Mo1 Se4 Sn1, sheet by PBEsol => nearest-neighbor distance averaged over all atoms 2.553 Å, vertical height h between the lowest and highest atoms 3.137 Å, length of lattice vector a 3.436 Å, cell parameter along the b axis 6.846 Å, average of the 6 shortest interatomic distances from the Mo site 2.531 Å
N2 W1 [P6_3/mmc] by PBE => V/N 9.6 Å^3/atom [lab value: N2 W1 (R-3m): volume 13.18 Å³/atom (diffraction)]
Mg1 O2 Pb1 [P4mm], in the unit cell of MgSnO2 by HSE06@PBE => calculated smallest direct gap 2.910 eV
WMo3O12 [Pm], -2.4% biaxial strain in the (001) plane by B3LYP => calculated smallest direct gap 3.513 eV